Simulation summary

Formula, Space group, Case, Theory, Volume [Å³/atom], experimental value
ordered Mg0.5Zn0.5Te, "P-4m2, no. 115", -1.2% uniaxial strain along [001], PBEsol+D3(BJ), 29, -
Bi3S3O2, I4/mmm, -, HSE06+D3(BJ), 20, volume 20.31 Å³/atom (diffraction)